DFT results

We ran CHGNet 0.3.0 (machine-learned potential) on RuNiGe2 [No. 31] (P = 15 GPa) (remark: doubtful: it relaxed to a cell whose proportions differ from the given one's by over 8%) and found that its average volume per atom is 13.3 A^3/atom.
We ran DFT-PBE on Pb2SiSe4 [No. 14] (uniaxial strain ε = +3% along [001]) and found that its average volume per atom is 31.5 A^3/atom. When unstrained Pb2SiSe4 (P21/c) is measured, the volume is 27.97 Å³/atom (diffraction).
When MoPt [No. 187] (P = 8 GPa) is calculated with SevenNet-0 (machine-learned potential), the average volume per atom is 15.2 A^3/atom.
We ran DFT-PBEsol on LiH (lithium hydride) [No. 225] (-2% equibiaxial strain in (001)) and found that its average volume per atom is 7.6 A^3/atom. Experiment gives unstrained LiH (Fm-3m) a volume of 8.16 Å³/atom (diffraction).
When Ti4O5 [No. 87] is calculated with PET-OMAD-S (machine-learned potential), the average volume per atom is 9.8 A^3/atom.
We ran DFT (LDA) on NiAs-type titanium monoantimonide (uniaxial strain ε = +2% along [0001]) and found that its average volume per atom is 21.0 A^3/atom. As measured, unstrained TiSb (P63/mmc) has a volume of 22.91 Å³/atom (diffraction).
We ran DFT-PBEsol on Ti4Co5Ni [No. 123] (-1% equibiaxial strain in (110)) and found that its average volume per atom is 12.0 A^3/atom.
When Mo4Se4TeS3 [No. 8] is calculated with PBE+D3(BJ), the average volume per atom is 19.4 A^3/atom.
When Li4CaMgSn2 [No. 166] is calculated with MACE-MPA-0 (machine-learned potential), the average volume per atom is 20.0 A^3/atom.
We ran rev-vdW-DF2 on GaBN2 [P-62m] and found that its average volume per atom is 11.5 A^3/atom.
We ran DFT-PBE on MoAg [No. 65] (-1% equibiaxial strain in (100)) and found that its average volume per atom is 16.4 A^3/atom.
We ran MACE-MPA-0 (machine-learned potential) on AuCuAl4 [Cccm] (-2.4% uniaxial strain along [100]) and found that its average volume per atom is 16.1 A^3/atom.
We ran SevenNet-0 (machine-learned potential) on HfZr2N3 [No. 139] (uniaxial strain ε = -1.6% along [001]) and found that its average volume per atom is 12.0 A^3/atom.
We ran DFT-r2SCAN on ScIn4Al3N8 [Pm] and found that its average volume per atom is 13.4 A^3/atom.
When ZnHgSeTe [No. 25] (+4.5% equibiaxial strain in (001)) is calculated with Stillinger-Weber (force field), the average volume per atom is 29.0 A^3/atom.
We ran DFT-PBE on In3AlP2N2 [No. 38] and found that its average volume per atom is 19.2 A^3/atom.
When LaSi2TaO8 [No. 119] (P = 2.5 GPa) is calculated with DFT-PBE, the average volume per atom is 11.9 A^3/atom.
We ran rev-vdW-DF2 on ReSSe [No. 164] and found that its average volume per atom is 18.6 A^3/atom.
We ran PET-MAD-S 1.6 (machine-learned potential) on LiAg2Al [No. 225] and found that its average volume per atom is 15.6 A^3/atom. When it is measured, the volume is 15.74 Å³/atom (diffraction).
When RuNiSi2 [No. 4] (-1.2% equibiaxial strain in (001)) is calculated with DFT-PBEsol, the average volume per atom is 11.8 A^3/atom.
We ran MACE-MPA-0 (machine-learned potential) on MnCuAl2 [No. 123] and found that its average volume per atom is 13.1 A^3/atom.
We ran DFT-PBE on HfTiNi2Si4 [No. 6] and found that its average volume per atom is 14.4 A^3/atom.
When ordered HgS0.2Se0.8 [No. 160] is calculated with PET-OMat-S (machine-learned potential), the average volume per atom is 30.0 A^3/atom.
We ran DFT-r2SCAN on Pb2SnZrO6 [No. 225] and found that its average volume per atom is 13.9 A^3/atom.